DFT results

At the SG4 level, NbCu2 (space group I4/mmm) (remark: without LO-TO splitting) shows a highest optical phonon frequency at Γ of 229 1/cm. At the HSE06 hybrid DFT level, intermetallic WPt7 (space group Fm-3m) (remark: without LO-TO splitting) shows a highest optical phonon frequency at Γ of 198 1/cm. According to DFT (PBEsol), lithium manganese chloride (Li2MnCl4) (space group I-4) (remark: without LO-TO splitting) has a highest optical phonon frequency at Γ of 390 1/cm. According to DFT (PBEsol), CuAu-ordered CuInS2 (space group P-4m2) (remark: without LO-TO splitting) has a highest optical phonon frequency at Γ of 304 1/cm. Experiment gives CuInS2 (I-42d) a highest zone-centre phonon of 328 cm⁻¹ (infrared spectroscopy). According to MACE-MPA-0 (machine-learned potential), Rb3NbTe4 (space group I-43m) (remark: without LO-TO splitting) has a highest optical phonon frequency at Γ of 236 1/cm. According to DFT (PBEsol), RbPbP (space group P63mc) (remark: without LO-TO splitting) has a highest optical phonon frequency at Γ of 273 1/cm. At the PET-MAD-S 1.6 (machine-learned potential) level, Ca2OS (space group I-42d) (remark: without LO-TO splitting) shows a highest optical phonon frequency at Γ of 426 1/cm. At the PET-OMat-S (machine-learned potential) level, zirconium ruthenium nitride (ZrRu2N) (space group P4/nmm) (remark: without LO-TO splitting) shows a highest optical phonon frequency at Γ of 575 1/cm.